Calculated properties

DFT (PBE) predicts that orthorhombic Ba4HfZrTi2O12 (No. 38) (biaxially strained by -1% in the (100) plane) has a calculated direct band gap of 2.430 eV.
CHGNet 0.3.0 (machine-learned potential) gives HfTiSi2 (P21/m) (+3.38% shear strain between [010] and [100]) an E_strain of 2.360 meV/atom and a shear stress of 1.352 GPa.
DFT (PBE) predicts that IrPt3 (P4/mmm) has a cell volume per atom of 15.4 Å3/atom.
DFT (PBE) predicts that tetragonal TiTaO4 (No. 119) (+1% uniaxial deformation along [100]) has a magnetic moment of 0.13 μB per atom.
DFT-LDA predicts that tetragonal Ga2InC2 (No. 139) has a D(E) averaged from about 0.2 eV below to about 0.2 eV above EF of 0.427 states/eV per atom.
DFT (PBE) gives Li2ZrTeO6 (R3) (+0.8% biaxial strain in the (0001) plane) an E_strain of 0.762 meV/atom and an average of the two in-plane principal stresses (tension taken as positive) of 1.695 GPa.
DFT (PBEsol) predicts that orthorhombic Ca3CdO4 (No. 65) (-0.5% uniaxial deformation along [100]) has an E_strain of 0.219 meV/atom and a stress along the uniaxial loading direction (positive for tension) of -0.866 GPa.
r2SCAN meta-GGA gives BaSrRuPbO6 (I-4) (remark: doubtful: it includes the strain energy of another functional's geometry) a ΔHf of -1.98 eV atom⁻¹.
PBE+D3(BJ) predicts that gamma-Ge3N4 (Fd-3m) (-1.5% biaxial strain in the (001) plane) has a cell volume per atom of 10.1 Å3/atom.
Stillinger-Weber (force field) gives wurtzite CdTe (P63mc) a cell volume per atom of 34.0 Å3/atom. In experiments on CdTe (F-43m), the volume is 34.01 Å³/atom (diffraction).
HSEsol gives tetragonal SrEuCuO4 (No. 107) a magnetic moment of 0.79 μB per atom.
rVV10 predicts that hexagonal B2NP (No. 187) (remark: doubtful) has an isotropic shear modulus μ (Hill approximation) of 38.12 GPa, an aggregate Young's modulus Y (VRH) of 99.76 GPa, an elastic stiffness constant C11 of 407.3 GPa, an elastic stiffness constant C12 of 226.3 GPa, an elastic stiffness constant C13 of -0.02 GPa and an elastic stiffness constant C33 of 32.13 GPa.